First-principles data

As measured, unstrained Fe2 O14 P4 Sr1 (P-1) has a volume of 12.15 Å³/atom (298 K, diffraction). We ran MACE-MPA-0 (machine-learned potential) on triclinic Fe2 O14 P4 Sr1 (#2) (biaxially strained by -1.5% in the (001) plane) (remark: not the ground state) and found that its average volume per atom is 12.7 Å3/atom.

We ran EAM (force field) on orthorhombic Mo1 W1 (#47) and found that its average volume per atom is 15.9 Å3/atom.